La3B2C2N2 (C2/m, no. 12) (+1% biaxial strain parallel to (100)) was studied in HSE06, where its calculated band gap equals 0.00 eV. Within DD-r2SCANH, C2F6Hg2O6S2 (P-1, no. 2) (external pressure of 1.5 GPa) is found to have a calculated band gap of 6.74 eV. Ti3Ru2Ir (I4/mmm, no. 139) was studied in r2SCAN, where its calculated band gap equals 0.00 eV. Within TPSSh, Cd5HgS3Te3 (Cm, no. 8) is found to have a calculated band gap of 1.00 eV. Ti2PtSiGe (Immm, no. 71) was studied in HISS+SOC, where its calculated band gap equals 0.00 eV. Within PBEsol, In5GaP3Sb3 (P3m1, no. 156) (-1.2% uniaxial deformation along [0001]) is found to have a calculated band gap of 0.00 eV. In2Hf2O7 (C2/m, no. 12) was studied in evGW0@PBEsol, where its calculated band gap equals 4.44 eV. Zr2AuAl3 (R-3m, no. 166) was studied in HSE12, where its calculated band gap equals 0.00 eV. Within HSE06, TaW2Mo5 (P4/mmm) is found to have a calculated band gap of 0.00 eV. CrP2Se6 (R3) (+3% biaxial strain in the (0001) plane, other dimensions held) was studied in HSE06, where its calculated band gap equals 0.00 eV. CaCdC2O6 (R-3, no. 148) was studied in PBE0-1/3, where its calculated band gap equals 7.17 eV. InB7P6As2 (P3m1) (+0.8% biaxial strain in the (0001) plane) was studied in HSE06+D3(BJ), where its calculated band gap equals 0.00 eV. Within LDA+U, PbRhF6 (R-3m, no. 166) is found to have a calculated band gap of 0.00 eV. HfSnPtTe6 (P3m1, no. 156) was studied in vdW-DF-cx, where its calculated band gap equals 0.00 eV. C10H22Cl4Se2Sn (C2/c, no. 15) (external pressure of 1 GPa) was studied in r2SCAN+D3(BJ), where its calculated band gap equals 3.23 eV. Within LDA (VWN), NbMnRuGa (F-43m, no. 216) (-4.5% biaxial strain parallel to (001)) is found to have a calculated band gap of 0.00 eV. Within PBEsol, TiCu6Al6 (Immm, no. 71) is found to have a calculated band gap of 0.00 eV. C10H10Br2N2Pd (C2/m, no. 12) (-1% biaxial strain parallel to (100)) was studied in HSE06, where its calculated band gap equals 3.46 eV. H4FeO2Br2 (C2/m, no. 12) (up-up-down-down antiferromagnetic order) was studied in r2SCAN, where its calculated band gap equals 0.00 eV. Measurements on unstrained RuSi (P213) find a band gap of 0.26 eV (electrical transport). FeSi-type RuSi (P213, no. 198) (+0.75% biaxial strain parallel to (111)) was studied in HSE06, where its calculated band gap equals 0.74 eV. WRe4Al (F-43m, no. 216) was studied in HSE03, where its calculated band gap equals 0.00 eV. Within HSE06, YTiNbIr2 (I-4m2, no. 119) is found to have a calculated band gap of 0.00 eV. La2Hf2SiO9 (C2/m) (on the lattice of La2Ti2SiO9) was studied in evGW@r2SCAN, where its calculated band gap equals 6.77 eV. Cs3KRb2Te6 (Imm2, no. 44) was studied in B1WC, where its calculated band gap equals 1.53 eV. Sb3AsP12 (R3m, no. 160) was studied in LDA, where its calculated band gap equals 0.00 eV. Within HSE06+D3, C2H6Cl2STe (P21) (on the lattice of C2H6Cl2SSe) is found to have a calculated band gap of 3.40 eV. Within HLE17, GeH3Cl (Cmc21, no. 36) (-1% biaxial strain parallel to (001)) is found to have a calculated band gap of 5.96 eV. MgCd5Te6 (P3m1) was studied in PBEsol, where its calculated band gap equals 0.88 eV. Within r2SCANh, Hf2RuPdP2 (Fdd2, no. 43) is found to have a calculated band gap of 1.56 eV. Within HSE06, Ag2HgGeSeTe3 (Cm, no. 8) (Cm site ordering, fraction of unlike pairs = 50%) is found to have a calculated band gap of 0.43 eV. double perovskite Sr2AlTaO6 (+2% [110] uniaxial strain, lateral dimensions fixed) was studied in TPSS, where its calculated band gap equals 3.71 eV. V2N (P42/mnm, no. 136) was studied in PBEsol, where its calculated band gap equals 0.00 eV.